DFT results

## Ta₂V₃Co (R3̄m), Nb replacing vanadium, 1 of 12 replaced
HSE06 results
ΔE_sub: 0.67 eV

## Pb₅Sn₂S₇ (001) (P1̄), 9.2 Å thick film
HSE12s results
CBM depth below vacuum: 3.85 eV

## Na₂AuSn₃ (P6₃/mmc)
r²SCAN results
a-axis length: 9.683 Å
length of lattice vector c: 7.549 Å
experiment: a = 9.585, c = 7.516 Å (single crystal, single-crystal X-ray diffraction)

## Nb₆PtAl (Pm3̄), Sn replacing Al, 1 of 4 replaced
PBEsol results
ΔE_sub: 0.22 eV

## Zn₂SnSe₂S₂ (P2)
revTPSS results
median optical transition energy: 5.122 eV
energy of mixing ΔE_mix (reference states: Zn₂SnSe₄ and Zn₂SnS₄, both in space group P4̄2m): 4.808 meV per atom

## WAlO₄ (Cmmm), Sc replacing W, 1 of 4 replaced
LDA results
remark: doubtful: it includes the strain energy of another functional's geometry
ΔE_sub: -3.07 eV

## VPt₁₄Ni (P4/mmm), neutral H in an interstitial position, 32 atoms per supercell
BLYP results
electronic density of states near the Fermi level (within about 0.4 eV): 1.263 states/eV per atom
spin polarization P close to the Fermi level: -3.04 %
cell spin magnetic moment: 2.297 μB
highest spin magnetic moment among all atomic sites: 0.514 μB

## V₁₂MnAl₃ (Pmmm), neutral missing vanadium atom (site 2 of 5), 32 atoms per supercell
r²SCAN results
average nearest-neighbor outward relaxation at the defect site: -0.024 Å
maximum change in position of a host atom: 0.116 Å